CuMnBiSe3 [P21/m], (010) surface, 3.9 Å film; r2SCAN (remark: not the ground state); largest spin moment on one atom: 4.415 μB
BiTeCl [P63mc]; LDA; calculated smallest direct gap: 1.127 eV; vs observed: band gap 0.77 eV (an absorption edge that doping may raise slightly, at 5 K, by infrared transmission, on thin flakes)
MgScZr [P4/nmm], (100) surface, 8.0 Å film; r2SCAN+rVV10; density of states within about 0.2 eV of the Fermi level: 1.228 states/eV per atom
Li2YScSe4 [P2/m], neutral Li on the Y site, vs. pure elements, 32 atoms/cell; SCAN+rVV10 (remark: doubtful: it includes the strain energy of another functional's geometry); formation energy: 5.21 eV
MnAu5Cu [P4/mmm], neutral C interstitial, supercell of 28 atoms; PBEsol; density of states within about 0.4 eV of the Fermi level: 0.378 states/eV per atom; spin polarisation near the Fermi level: -19.92 %; net spin moment of the cell: 16.23 μB; largest spin moment on one atom: 4.128 μB
MnFe3Co4Ni8 [Pmm2]; HSE06 (remark: doubtful: the cell isn't fully relaxed); formation energy: -0.23 eV/atom
chalcopyrite magnesium silicon diphosphide [I-42d], Zr replacing Mg, on 1 of 10 sublattice sites; PBEsol; net spin moment of the cell: 1.925 μB; largest spin moment on one atom: 0.737 μB
ScRhCuAl [F-43m], (110) surface plane, thickness t = 10.9 Å; PBEsol; calculated band gap: 0.00 eV
Mn6SiGeC2 [I-42m]; r2SCAN (remark: doubtful); formation energy: -0.14 eV/atom
SmNi2Si2 [I4/mmm], (100) surface plane, thickness t = 4.0 Å; PBEsol; mean distance to the nearest neighbour: 2.354 Å; distance between the film's outermost nuclei: 2.259 Å; shortest distance between two atoms: 2.250 Å
Y3Sc3RhPb2 [P-62m]; PET-OMAD-S (machine-learned potential); bulk modulus: 64 GPa
WRh2Co, thin film exposing the (100) face, ~8 Å thick ({0001} of the parent hexagonal lattice), outermost Co replaced by Mo; LDA; net magnetic moment: 0.00 μB/atom